Simulation summary

Formula & Space group & System & Method & Result & measured \\
\hline
RaSeS & No. 123 & - & HSE06 & calculated least direct gap 2.36 eV & - \\
Ba2Si5N8 & Pmn21 & interstitial H & the study of a defect (r2SCAN, against HSE06's band edges) & defect's formation energy in mid-gap, under the growth that favours it 1.63 eV; formation energy of interstitial H⁺ at the valence-band top -0.43 eV & - \\
Fe3GaAlB3 & No. 63 & - & r²SCAN & largest atomic moment 1.65 μB; magnetisation 0.00 T; size of the spin polarisation at Fermi level 0.0 %; lead of parallel spins over the best other order -13 meV per magnetic atom & - \\
2H-molybdenum(IV) telluride & No. 194 & - & r2SCAN+D4 & volume 25.9 Å³/atom & volume = 24.96 Å³/atom (diffraction) \\